Simulation summary

Compound & Space group & Functional & Result & measured \\
\hline
LiAs15F79B & P3m1 & HSE06 & calculated band gap 5.46 eV & - \\
Ta2S & P4/ncc & r²SCAN+rVV10 & volume 18.2 Å³ per atom & Ta2S (Pbcm): volume = 17.35 Å³/atom (diffraction) \\